DFT results

When Se (P3221) is measured, the band gap is 1.8 eV (hexagonal selenium, quoted experimental value). PBEsol+D3(BJ) predicts that trigonal Se in P3221 has a calculated band gap of 0.40 eV.
PBE predicts that La2RuScO6 in P4/mmm, No. 123 (at p = 3 GPa) has a density of states within about 0.2 eV of the Fermi level of 0.286 states/eV per atom and a spin polarisation near the Fermi level of -38.73 %.
r2SCAN+rVV10 gives Ti2CrSi6 in C222, No. 21 (remark: doubtful: it includes the strain energy of another functional's geometry) an energy of formation of -0.41 eV per atom.
PBEsol gives TiTaNbC3 in I4mm, No. 107 an energy of formation of -0.78 eV per atom.
PBE gives CaPbTi2O5S in Amm2, No. 38 (at p = 2.5 GPa) a volume of 14.7 Å³ per atom.
PBE+U gives Gd3FeCo in C2/m, No. 12 a lattice constant a of 13.42 Å, a lattice constant b of 3.944 Å, a lattice constant c of 9.790 Å and a β of the conventional cell of 113.2 °.
In experiments on PbFCl (P4/nmm), the band gap is 5.2 eV (single crystal, reflection spectroscopy). SCAN predicts that matlockite PbFCl has a calculated smallest direct gap of 3.761 eV.
PBE+rVV10L predicts that PbZrO2Br2 in P4mm, No. 99 (remark: doubtful) has a hole mass (harmonic mean over directions) of 1.089 m_e.
r2SCAN+rVV10 predicts that FeSe in Fm-3m, No. 225 (remark: not the ground state) has a density of states within about 0.2 eV of the Fermi level of 1.488 states/eV per atom, a mean Fermi velocity of 2.430 10⁵ m/s, a spin polarisation near the Fermi level of -72.75 % and a largest spin moment on one atom of 3.386 μB.
LDA gives TaW2 in Fmmm (+1.5% biaxial strain in the (001) plane) a volume of 16.2 Å³ per atom.
PBEsol gives Hf4TaC5 in R-3m, No. 166 ((10-10) plane strained biaxially by +1%) a density of states within about 0.2 eV of the Fermi level of 0.212 states/eV per atom, an energy relative to the unstrained cell of 4.381 meV/atom and a mean in-plane stress, positive in tension of 5.869 GPa.
As measured, Fe0.5Ni0.5 (alloy, Fm-3m) has a saturation moment per atom of 1.56 μB (single crystal, 300 K, disordered, volume magnetization). RPBE gives tetrataenite (NiFe) a net moment of 1.70 μB per atom.
PBE+U gives BaSrPb2O6 in Imm2, No. 44 (remark: doubtful) a hole mass (harmonic mean over directions) of 2.046 m_e.
r2SCAN predicts that Nb3WO8 in Cmmm, No. 65 ((100) plane strained biaxially by -0.75%) has a volume of 11.5 Å³ per atom.
PBE gives Fe5Mn3 in Im-3m a volume of 11.3 Å³ per atom.
In experiments on ZrO2 (P42/nmc), the volume is 11.16 Å³/atom (diffraction). PBE predicts that tetragonal ZrO2 has a volume of 11.5 Å³ per atom.